Calculated properties

La2Au2MgSn (P3m1)
functional: GGA-PBE
single-crystal elastic constant C33: 53.86 GPa
single-crystal elastic constant C44: 22.09 GPa
VRH Poisson's ratio: 0.373
longitudinal acoustic velocity (polycrystalline average): 2.980 km/s
transverse wave speed cT in a polycrystalline solid: 1.342 km/s
θD from the mean sound velocity: 150.7 K

tetragonal rutile SnO2
functional: optB88-vdW
single-crystal elastic constant C33: 350.9 GPa
single-crystal elastic constant C44: 82.87 GPa
VRH Poisson's ratio: 0.280
experiment: C33 449.6 GPa (single crystal), C44 103.1 GPa (cassiterite (rutile structure), 298 K), Poisson's ratio 0.29 (single crystal, Voigt-Reuss-Hill average of ultrasonic elastic constants)

tetragonal ScInN2 (No. 123)
functional: GGA-PBE
single-crystal elastic constant C33: 270.5 GPa
single-crystal elastic constant C44: 126.1 GPa

cristobalite-type AlPO4 (I-4)
functional: LDA
single-crystal elastic constant C33: 59.20 GPa
single-crystal elastic constant C44: 13.16 GPa
VRH Poisson's ratio: 0.098
longitudinal acoustic velocity (polycrystalline average): 4.452 km/s
transverse wave speed cT in a polycrystalline solid: 2.973 km/s
θD from the mean sound velocity: 390.9 K
experiment: AlPO4 (α-quartz type, P3121): Poisson's ratio 0.09 (298 K, Hill average from single-crystal constants, ultrasonic pulse), longitudinal speed of sound 5.29 km/s (298 K, Hill average from single-crystal constants, ultrasonic pulse), transverse speed of sound 3.55 km/s (298 K, Hill average from single-crystal constants, ultrasonic pulse), Debye temperature 492.5 K (298 K, from elastic constants, ultrasonic pulse)

trigonal In3GaSe4 (No. 156)
functional: PBE+D3(BJ)
single-crystal elastic constant C33: 34.56 GPa
single-crystal elastic constant C44: 10.07 GPa

trigonal YIn2N3 (No. 164)
functional: LDA
single-crystal elastic constant C33: 328.7 GPa
single-crystal elastic constant C44: 85.54 GPa
VRH Poisson's ratio: 0.274
longitudinal acoustic velocity (polycrystalline average): 6.395 km/s
transverse wave speed cT in a polycrystalline solid: 3.570 km/s
θD from the mean sound velocity: 505.5 K

CdI2-type MgI2
functional: PBE+rVV10L
single-crystal elastic constant C33: 15.79 GPa
single-crystal elastic constant C44: 3.73 GPa
VRH Poisson's ratio: 0.259

rutile TiO2 (P42/mnm), on the lattice of MoO2
functional: GGA-PBE
single-crystal elastic constant C33: 273.6 GPa
single-crystal elastic constant C44: 99.23 GPa
VRH Poisson's ratio: 0.237
longitudinal acoustic velocity (polycrystalline average): 8.309 km/s
transverse wave speed cT in a polycrystalline solid: 4.880 km/s
θD from the mean sound velocity: 711.2 K
experiment: unstrained TiO2 (rutile, P42/mnm): C33 484 GPa (single crystal, 298 K, adiabatic), C44 126 GPa (single crystal, 298 K), Poisson's ratio 0.28, longitudinal speed of sound 9.253 km/s (single crystal, 298 K, Hill average from single-crystal constants, ultrasonic pulse), transverse speed of sound 5.04 km/s, Debye temperature 778 K (295 K, calorimetric, specific heat)

MgO (P42/mnm), on the lattice of ZnO
functional: GGA-PBEsol
single-crystal elastic constant C33: 211.3 GPa
single-crystal elastic constant C44: 41.33 GPa
VRH Poisson's ratio: 0.360
longitudinal acoustic velocity (polycrystalline average): 7.776 km/s
transverse wave speed cT in a polycrystalline solid: 3.632 km/s
θD from the mean sound velocity: 527.1 K
experiment: unstrained MgO (Fm-3m): transverse speed of sound 5.968 km/s (polycrystal, 99.95% dense, 295 K, ultrasonic interferometry); unstrained MgO (periclase, Fm-3m): Debye temperature 946 K (single crystal); unstrained MgO (rock salt, Fm-3m): Poisson's ratio 0.18 (293 K), longitudinal speed of sound 9.696 km/s (293 K, Hill average of single-crystal constants, resonance)

HgZnS2 (R3m)
functional: PBE+D3(BJ)
single-crystal elastic constant C33: 120.1 GPa
single-crystal elastic constant C44: 18.70 GPa
VRH Poisson's ratio: 0.355
longitudinal acoustic velocity (polycrystalline average): 3.900 km/s
transverse wave speed cT in a polycrystalline solid: 1.851 km/s
θD from the mean sound velocity: 219.1 K

trigonal GeSSe (No. 156)
functional: r2SCAN+D3(BJ)
single-crystal elastic constant C33: 32.35 GPa
single-crystal elastic constant C44: 9.63 GPa

tetragonal Cs2HgF4 (No. 139)
functional: GGA-PBEsol
single-crystal elastic constant C33: 63.37 GPa
single-crystal elastic constant C44: 7.53 GPa
VRH Poisson's ratio: 0.356
longitudinal acoustic velocity (polycrystalline average): 2.875 km/s
transverse wave speed cT in a polycrystalline solid: 1.359 km/s
θD from the mean sound velocity: 162.2 K